compound	space group	case	method	remark	volume [Å³/atom]	observed
Au3Cu5Sb8	No. 164	+2% biaxial strain in the (0001) plane	MACE-MPA-0 (machine-learned potential)	-	22.2	-
HfZrTi2S8	No. 89	-	PET-MAD-S 1.6 (machine-learned potential)	-	19.6	-
SrCaFeNbO6	No. 216	-	GGA-PBE	doubtful: the run may have ended in a false, metastable or unconverged electronic or spin state	12.1	-
Pt2Pd2GeSi	Cm	+2.4% uniaxial strain along [010]	GGA-PBEsol	-	15.8	-
InGa4AlSb6	No. 8	+1.5% biaxial strain in the (001) plane	GGA-PBE	-	31.7	-
Cu3Ag3Sn2	P4mm	-	r²SCAN	-	16.8	-
La2FeScO6	No. 148	-3% uniaxial strain along [0001]	GGA-PBE	doubtful: the run may have ended in a false, metastable or unconverged electronic or spin state	12.1	-
LiLaHfTiO6	F-43m	-	GGA-PBE	-	12.7	-
MoReS2Te2	No. 44	-	GGA-PBE	-	22.4	-
LuAgZnP2	No. 156	-	DFT-LDA	-	17.6	-
Te5Se7	No. 1	-1% biaxial strain in the (001) plane	r2SCAN+D3(BJ)	doubtful: it relaxed to a cell whose proportions differ from the given one's by over 8%	30.0	-
L11 CuPt	No. 166	-	MACE-MPA-0 (machine-learned potential)	-	14.0	-
NaLiV4O10	No. 6	-	PBE+U	-	13.1	-
K2PdCl4	No. 123	-0.75% biaxial strain in the (001) plane	r²SCAN	-	28.8	unstrained K2PdCl4 (P4/mmm): volume = 28.77 Å³/atom (diffraction)
Sb	No. 229	-	r2SCAN+D4	-	26.4	Sb (R-3m): volume = 30.14 Å³/atom (diffraction)
In2GaAlO6	No. 146	-	GGA-PBEsol	-	10.9	-